Calculated properties

crystal; symmetry; system; observed; method; result
ordered Cd0.6Hg0.4Te; R3m; at 1 GPa; -; DFT-PBE; "a-axis length 4.654 Å; c 56.84 Å; density ρ 6.430 g/cm³; mean nearest-neighbour (NN) spacing 2.845 Å; shortest Cd–X distance (X in the first shell) 2.842 Å; first-shell Cd bond distance (max.) 2.847 Å"
NbMoS3Se; P3m1; at 6 GPa; -; PBE+D3(BJ); "a-axis length 3.198 Å; c 11.52 Å; density ρ 5.923 g/cm³; mean nearest-neighbour (NN) spacing 2.430 Å"
LiNdCr2O6; Pmc21; -; -; PBE+U; "a-axis length 7.546 Å; unit cell dimension b 5.282 Å; c 5.445 Å"
L21 InAu2Yb; -; -1.5% biaxial strain in the (111) plane; unstrained InAu2Yb (Fm-3m): a = 6.86 Å (diffraction); DFT-PBEsol; "a-axis length 6.793 Å; density ρ 14.46 g/cm³; mean nearest-neighbour (NN) spacing 2.918 Å; shortest Au–X distance (X in the first shell) 2.914 Å; first-shell Au bond distance (max.) 3.022 Å; strain perpendicular to the (111) plane 1.446 %"
MoW3Se5Te3; P3m1; -; -; rev-vdW-DF2; "a-axis length 3.386 Å; c 26.95 Å; density ρ 8.841 g/cm³; mean nearest-neighbour (NN) spacing 2.611 Å"
Sm12Mn6Hg; Im-3; -; -; DFT-PBE; a-axis length 9.911 Å
HoNiB4; I4/mmm; -; a = 7.505, c = 8.506 Å (298 K); DFT-PBE; "a-axis length 7.510 Å; c 8.494 Å"
HfZr2Nb2C2N3; Imm2; -; -; DFT-PBEsol; "a-axis length 3.192 Å; unit cell dimension b 4.503 Å; c 15.97 Å; density ρ 8.866 g/cm³; mean nearest-neighbour (NN) spacing 2.227 Å; shortest C–X distance (X in the first shell) 2.180 Å"
O3-lithium nickel oxide; -; +0.75% biaxial strain in the (0001) plane; "unstrained LiNiO2 (rhombohedral CsCl2I type, R-3m): density 4.81 g/cm³; unstrained LiNiO2 (α-NaFeO2 type, R-3m): a = 2.878, c = 14.19 Å"; DFT-PBE; "a-axis length 2.918 Å; c 14.13 Å; density ρ 4.668 g/cm³; mean nearest-neighbour (NN) spacing 2.019 Å; shortest O–X distance (X in the first shell) 1.979 Å; first-shell O bond distance (max.) 2.138 Å"
ordered NiGe0.5Si0.5; Pmm2; +1% uniaxial strain along [100]; -; DFT-PBE; "a-axis length 3.237 Å; unit cell dimension b 3.231 Å; c 4.805 Å; density ρ 7.208 g/cm³; mean nearest-neighbour (NN) spacing 2.369 Å; shortest Si–X distance (X in the first shell) 2.338 Å"
W2Mo3N5; P-6m2; -0.8% biaxial strain in the (0001) plane; -; DFT-PBEsol; "a-axis length 2.823 Å; c 14.34 Å; density ρ 12.17 g/cm³; mean nearest-neighbour (NN) spacing 2.157 Å; shortest N–X distance (X in the first shell) 2.144 Å; first-shell N bond distance (max.) 2.204 Å"
Pt3RuZr4Si4; Pm; +1% uniaxial strain along [010]; -; DFT-PBE; "a-axis length 6.618 Å; unit cell dimension b 3.973 Å; c 7.536 Å; density ρ 9.751 g/cm³; mean nearest-neighbour (NN) spacing 2.577 Å; shortest Ru–X distance (X in the first shell) 2.431 Å"